Calculations on Al$_{2}$Rb$_{2}$SeS$_{3}$ [Pm] with AM05 (remark: doubtful: it includes the strain energy of another functional's geometry) yield an energy of mixing from RbAlS2 and RbAlSe2 in the Ama2 structure of -1.643 meV/atom.

With HSE12s, we obtain for Al$_{5}$NiCo$_{2}$Ru$_{2}$(11$\bar{2}$0) [R$\bar{3}$m] (8.2 Å thin film) a density of states within about 0.2 eV of the Fermi level of 0.336 states/eV per atom.

With DFT-PBEsol, we obtain for CuPd$_{4}$ [I4/mmm] a density of states within about 0.4 eV of the Fermi level of 1.479 states/eV per atom.

Calculations on W$_{As}$ in Cu$_{3}$AsS$_{2}$Se$_{2}$ [Fmm2] (1 out of 4) with r2SCAN+rVV10+SOC yield a density of states within about 0.4 eV of the Fermi level of 0.249 states/eV per atom.

Calculations on PdPt$_{2}$Ge$_{4}$(11$\bar{2}$0) [R$\bar{3}$m] (9.9 Å thin film) with r2SCAN+SOC yield a work function of 4.8 eV.

Calculations on AlZn$_{4}$Pd$_{5}$ [P4/mmm] with HSE12s yield a density of states within about 0.2 eV of the Fermi level of 0.312 states/eV per atom.

Calculations on Si$_{Hf}^{0}$ in HfSiC$_{2}$ [Pmc2$_{1}$] (32-atom simulation cell) with AM05 yield a computed widest gap near the Fermi level of 0.359 eV and a computed gap between filled and empty levels of 0.359 eV.

With TM, we obtain for Au$_{6}$Pd$_{2}$Cr [C2/m] (remark: not the ground state) a net moment of 0.4 μB/atom.

With PET-OMat-S (machine-learned potential), we obtain for Cs4K4TeSe3 [I4mm] a volume of 43 Å³/atom.

With DFT (r2SCAN), we obtain for AlIn$_{5}$P$_{4}$Sb$_{2}$ [Cm] a mean distance from In to its 4 nearest neighbours of 2.636 Å.

With DFT-PBEsol, we obtain for V$_{Ga}^{0}$ (site 1 of 4) in Ga$_{9}$ScY$_{2}$ [P4/mmm] (24 atoms per supercell, pure elements as reference) a defect formation energy of 1.1 eV.

Calculations on a neutral Ar interstitial in Ba2CuSi2O7 [C2/c] (24-atom cell, from the pure elements) with PET-OMat-S (machine-learned potential) yield a defect formation energy of 2.0 eV.

With DFT (LDA), we obtain for the (11-20) surface of SrAl2As2 [P63/mmc] (4.0 Å film) an electron affinity of 3.0 eV.

With DFT (r2SCAN), we obtain for Hf$_{Nb}$ (site 2 of 2) in Nb$_{2}$WTi$_{2}$C$_{5}$ [R3m] (1 out of 8) a lattice constant a of 3.115 Å, a lattice constant c of 38.16 Å, a mean distance from the doped site to its 6 nearest neighbours of 2.249 Å and a change in volume per atom of 0.593 %.

Calculations on SnZn$_{3}$Pb$_{4}$Se$_{4}$Te$_{4}$ [C2/m] with MACE-MPA-0 (machine-learned potential) yield an energy of formation of -0.3 eV/atom.

Calculations on PtTa(100) [Pmma] (16.1 Å thin film) with hybrid DFT (HSE06) (remark: doubtful: it includes the strain energy of another functional's geometry) yield a surface energy of 2.5 J/m2.

Calculations on V$_{O}^{0}$ (site 4 of 4) in TiWO$_{4}$ [P2$_{1}$] (24 atoms per supercell, pure elements as reference) with DFT (r2SCAN) yield a defect formation energy of 5.1 eV.

Calculations on InAu$_{4}$ [I4/m] with PET-OMat-S (machine-learned potential) yield an elastic constant C44 of 22.02 GPa, a Poisson's ratio (Hill average) of 0.436, a longitudinal speed of sound in a polycrystal of 2.849 km/s, a transverse speed of sound in a polycrystal of 0.956 km/s and an elastic Debye temperature of 122.0 K.

Calculations on Fe$_{Mn}$ in MnCdBr$_{4}$ [R$\bar{3}$m] (1 out of 4) with DD-RSH-CAM yield a net spin moment of the cell of 19 μB and a largest spin moment on one atom of 4.679 μB.

With DFT-PBEsol, we obtain for V$_{Y}^{0}$ (8-fold site) in GaRu$_{4}$Y$_{5}$ [P4/mmm] (40 atoms per supercell, pure elements as reference) a defect formation energy of 5.4 eV.

Experiment gives undoped Zn2PN3 (Cmc21) a band gap of 3.7 eV (powder, diffuse reflectance). With hybrid DFT (HSE06), we obtain for Sb$_{P}$ in Zn$_{2}$PN$_{3}$ [Cmc2$_{1}$] (x_Sb = 25%) a computed widest gap near the Fermi level of 3.232 eV and a computed gap between filled and empty levels of 3.232 eV.

With PBEsol+SOC, we obtain for B1 ThC a density of states within about 0.2 eV of the Fermi level of 0.607 states/eV per atom and a mean Fermi velocity of 3.461 10⁵ m/s.

Calculations on a sheet of ilmenite-type SnTiO3 [R-3] (2 layers) with r2SCAN+rVV10 yield a mean distance to the nearest neighbour of 1.965 Å, a height between the outermost atoms of 11.26 Å and a mean spacing of the layers of 6.865 Å.

Calculations on an isolated sheet of BiSbTe$_{3}$ [R3m] (1 ML) with HSE03 yield a computed smallest direct gap of 1.278 eV.

With DFT (r2SCAN), we obtain for Ta substituting for Ca in Ca2RhAl3 [R-3m] (1 in 8) a density of states within about 0.4 eV of the Fermi level of 0.521 states/eV per atom.

Calculations on Ca$_{Cu}$ in ZnCu$_{2}$GeTe$_{4}$ [I$\bar{4}$2m] (1 out of 10) with hybrid DFT (HSE06) (remark: doubtful) yield a substitution energy of -1.3 eV.

With DFT (r2SCAN), we obtain for In$_{4}$GeS$_{3}$(100) [Pmmn] (11.1 Å thin film) a computed band gap of 0.0 eV.

Calculations on Cd$_{2}$SSe [Pmmn] with DFT-PBEsol yield an energy of formation of -0.5 eV/atom.

With DFT-PBEsol, we obtain for Hf$_{Pt}^{0}$ (next to 12 Pt) in Pt$_{7}$Hf [C2/m] (32-atom simulation cell, Pt-rich chemical potentials) (remark: doubtful) a defect formation energy of 0.9 eV.

With DFT-PBEsol, we obtain for a neutral Ru-on-Cr antisite in Nb2CrRuN2 [P4mm] (24-atom cell) a density of states within about 0.4 eV of the Fermi level of 0.698 states/eV per atom.

With DD-RSH-CAM, we obtain for Ti$_{W}^{0}$ in WTiK$_{2}$N$_{4}$ [I$\bar{4}$] (40-atom simulation cell) a computed gap between filled and empty levels of 0.000 eV, a net spin moment of the cell of 2 μB and a largest spin moment on one atom of 0.385 μB.

With DFT (r2SCAN), we obtain for Ni$_{2}$Co$_{2}$TiZr$_{3}$Ge$_{4}$ [Pm] a density of states within about 0.4 eV of the Fermi level of 0.634 states/eV per atom and an energy of mixing from Zr2CoNiGe2 and Ti2CoNiGe2 in the Pmc21 structure of 6.734 meV/atom.